Computed values

FeCoNi (space group Imm2) was studied in r2SCAN, where its net magnetic moment equals 1.75 μB per atom. As measured, Fe0.3333Co0.3333Ni0.3333 (alloy, Fm-3m) has a saturation moment per atom of 1.7 μB (5 K, SQUID magnetometry). The (001) surface of rutile VO2 (7.1 Å film) was studied in LDA, where its net magnetic moment equals 0.16 μB per atom. Within PBE, CoCu (space group P-6m2) is found to have a net magnetic moment of 0.80 μB per atom. The (0001) surface of hexagonal Gd2O3 (11.9 Å film) was studied in PBE, where its net magnetic moment equals 2.80 μB per atom. orthorhombic Fe2N was studied in PBEsol, where its net magnetic moment equals 1.01 μB per atom. Experiment gives it a saturation moment per atom of 0.033 μB (ζ, 0 K). Within LDA, MnTe (space group P63/mmc) (remark: doubtful) is found to have a net magnetic moment of 0.80 μB per atom. Within LDA, a two-dimensional structure of ordered Hf0.5Zr0.5VS1.5Se2.5 is found to have a net magnetic moment of 0.09 μB per atom. Within r2SCAN+rVV10, a (110)-oriented slab of Mn1 Ni2 Si1 (about 8 Å thick) is found to have a net magnetic moment of 1.16 μB per atom. Within r2SCAN, B2 FeRh (space group No. 221) is found to have a net magnetic moment of 2.18 μB per atom. Measurements on FeRh (Pm-3m) find a saturation moment per atom of 1.85 μB (CsCl-type, polycrystal, 52.0 at.% Rh; high-temperature ferromagnetic phase, extrapolated to 0 K, magnetization). Within PBEsol, the (110) surface of Fe2PtNi3 (space group P4/mmm) (7.3 Å film) is found to have a net magnetic moment of 1.30 μB per atom. The (001) surface of K1 Mn1 S2 (space group No. 15) (4.9 Å film) was studied in revPBE, where its net magnetic moment equals 1.00 μB per atom. Within PBEsol, the (001) surface of Cu3 Ni2 (space group No. 71) (6.3 Å film) (remark: doubtful) is found to have a net magnetic moment of 0.17 μB per atom.